First-principles data

We ran GGA-PBEsol on Sb incorporated on the Zn sublattice (SbZn) (site 1 of 8) in ordered ZnS0.5Te0.5 (No. 156) (1 out of 24) (remark: doubtful: the moment doesn't fit the electron count, so bands are partly filled on this k-mesh) and found that its total spin magnetic moment of the cell is 0.873 μB and its largest atomic spin magnetic moment is 0.240 μB.

We ran HSE on a neutral C-site vacancy (VC) (next to 1 Si and 3 Ti) in TiSi2NbC4 (No. 156) (32-atom supercell) and found that its N(E) within ~0.4 eV of EF is 0.188 states/eV per atom.

We ran r²SCAN on Sb incorporated on the Ge sublattice (SbGe) (5-fold site) in Na2Cu3Ge4O12 (No. 2) (1 out of 8) (remark: not the ground state) and found that its largest atomic spin magnetic moment is 0.671 μB.

We ran HSE on CaCu4As2 (No. 136) (remark: doubtful: it includes the strain energy of another functional's geometry) and found that its ΔHf is -0.47 eV per atom.

We ran HSE on the (001) surface of Ti2Ta2C3 (No. 12) (film 15.5 angstroms in thickness) and found that its N(E) within ~0.2 eV of EF is 0.350 states/eV per atom.

We ran GGA-PBEsol on the (001) surface of BiNbO4 (I41/a) (8.4 Å film) and found that its calculated E_gap is 2.68 eV. In experiments on BiNbO4 (Pnna), the optical gap is 3.08 eV (at an unstated temperature, by diffuse reflectance, on a polycrystal).

When the (110) surface of In8Sn3 (C2/m) (13.0 Å film) is calculated with WC (remark: doubtful: it includes the strain energy of another functional's geometry), the surface energy γ is 0.52 J/m^2.

When a neutral P-site vacancy (VP) in Sr2Pd5P2 (No. 123) (36-atom supercell) is calculated with r²SCAN, the mean radial shift ⟨Δr⟩ of the defect's first neighbours (negative if inward) is 0.134 Å and the largest displacement of a host atom is 0.931 Å.

We ran r²SCAN+SOC on Mg2TaPt3 (P4/mmm) and found that its ΔHf is -0.79 eV per atom.

When a sheet of VSCl (C2/m) (1 layer) is calculated with r²SCAN+D3(BJ), the ΔHf is -1.40 eV per atom.

When a (010)-oriented film of CuInS2 (about 8 Å thick, orientation given in the ordered crystal's axes, with selenium in place of the outermost sulfur) is calculated with MGGAC, the ionization potential is 5.43 eV.

We ran rVV10 on a sheet of PoHgSe2 (C2/m) (4 layers) (remark: doubtful: the gap is so narrow that the bands may be inverted) and found that its average electron effective mass is 0.26 m_e.

We ran rMS-RPBEl on the (111) surface of RhIn2 (No. 225) (film 10.9 angstroms in thickness) and found that its WF is 3.94 eV.

When the (010) surface of Rb2Li2PbO4 (No. 12) (film 5.1 angstroms in thickness) is calculated with LDA, the WF is 3.93 eV.

We ran HSEsol on the (010) surface of Sr5AgO6 (No. 12) (film 15.8 angstroms in thickness) and found that its WF is 1.86 eV.

When Rh incorporated on the W sublattice (RhW) in scheelite CaWO4 (x_Rh = 25%) is calculated with rVV10, the total spin magnetic moment of the cell is 1.001 μB and the largest atomic spin magnetic moment is 0.408 μB.